Crystal  Space group  System  Method  Remark  V/N [A^3/atom]  measured
ScBN2  C2/m  +1.2% biaxial strain in the (001) plane  SevenNet-l3i5 (machine-learned potential)  -  10  -
ordered YIn0.5Ga0.5O3  P-6m2  at 8 GPa  PET-OMAD-S+D3(BJ) (machine-learned potential)  -  12  -
ordered Ta0.25Nb0.75P  R-3m  -  r²SCAN  -  16  -
TiNi  P4/mmm  -  PBE  -  14  TiNi (P21/m): volume = 13.64 Å³/atom (diffraction)
NbRuCo2  Pmm2  -0.5% uniaxial strain along [100]  PBE  -  13  -
ordered Hg0.25Mg0.75S0.5Se0.5  P3m1  -2% biaxial strain in the (11-20) plane  LDA  -  24  -
NiPtAg6Cu8  Pm  -  PBEsol  -  14  -
trigonal Te  P3121  -  PBE+D3(BJ)  -  32  volume = 33.94 Å³/atom (diffraction)
InAlO3  C2/m  -  MACE-MPA-0 (machine-learned potential)  -  11  -
Pb3SSe2  I4/mmm  -  PET-OMat-S (machine-learned potential)  -  29  -
ScInAl2O6  Cm  -  MACE-MPA-0+D3(BJ) (machine-learned potential)  -  12  -
KLaO2  R-3m  -  LDA  -  18  volume = 18.49 Å³/atom (diffraction)
Al3NP2  P3m1  +1.5% biaxial strain in the (0001) plane  LDA  -  17  -
corundum-type Ti2O3  R-3c  -  PET-OMat-S (machine-learned potential)  -  11  volume = 10.44 Å³/atom (diffraction)
Fe2Co2PtNi3  P4mm  -1% uniaxial strain along [001]  PBE  -  12  -
ScZnAlO4  R3m  -3% biaxial strain in the (0001) plane  PBEsol  -  10  -
Sc2GaAl2N5  R-3m  -  PBEsol  -  10  -
Sn2Ge5C  R3m  -  PBEsol  -  22  -
Au4Al5Zn3  P-42m  -  PBE  -  19  -
spinel-type Fe2AlO4  -  -1.5% biaxial strain in the (111) plane  CHGNet 0.3.0 (machine-learned potential)  doubtful: the cells may differ in a second way, such as a distortion that only some of them made, so their differences needn't come from the stated change  10  -
ordered In0.5Al0.5Sb  P-4m2  -1% biaxial strain in the (110) plane  revTPSS  -  32  -
BiFeO3  R3m  at 12 GPa  MACE-MPA-0 (machine-learned potential)  -  12  BiFeO3 (R3c) at ambient pressure: volume = 12.36 Å³/atom (296 K, diffraction)
LaFeO3  Imma  at 3 GPa  MACE-MPA-0 (machine-learned potential)  -  12  LaFeO3 (Pnma) at ambient pressure: volume = 12.11 Å³/atom (diffraction)
Sr3MgNb2O9  P-3m1  +0.5% uniaxial strain along [11-20]  SevenNet-l3i5 (machine-learned potential)  -  13  -
tetragonal NaNbO3  P4/mbm  -0.5% biaxial strain in the (100) plane  PBEsol  -  12  unstrained NaNbO3 (Pbcm): volume = 11.88 Å³/atom (diffraction)
Ba3HfSn2O9  P4/mmm  -1% biaxial strain in the (001) plane  PET-OMat-S (machine-learned potential)  -  15  -
ordered WS1.25Se0.75  Cm  -  PET-MAD-S 1.6+D3(BJ) (machine-learned potential)  -  19  -
TiO2-II  Pbcn  +1% biaxial strain in the (010) plane  GFN1-xTB (tight binding)  -  9  unstrained TiO2 (P42/mnm): volume = 10.41 Å³/atom (diffraction)
Pt  -  -  PBEsol  -  15  volume = 15.09 Å³/atom (diffraction)
Pd3Ge  Pm-3m  -  PBEsol  -  14  -
InP  -  +2.4% biaxial strain in the (110) plane  GFN1-xTB (tight binding)  -  27  unstrained InP (F-43m): volume = 25.03 Å³/atom (diffraction)
ordered Hf0.5Zr0.5N  P-6m2  -1.2% biaxial strain in the (0001) plane  PET-MAD-S 1.6 (machine-learned potential)  -  12  -